Experiment gives Cs2 Hg1 Se2 (Pbam) an optical gap of 3.0 eV (at an unstated temperature, by diffuse reflectance, on a powder). r²SCAN+rVV10 with independent particles and HSE06's gap, where absorption reaches 1 per μm gives orthorhombic Cs2 Hg1 Se2 [Pbam] (on the r2SCAN+rVV10 structure) a calculated E_g (optical) of 3.25 eV.
BLYP predicts that monoclinic Li1 Nb3 O8 [P2₁/c] (remark: of the electrons alone, at long wavelengths) has a RI of 2.32 and a double refraction of 0.138.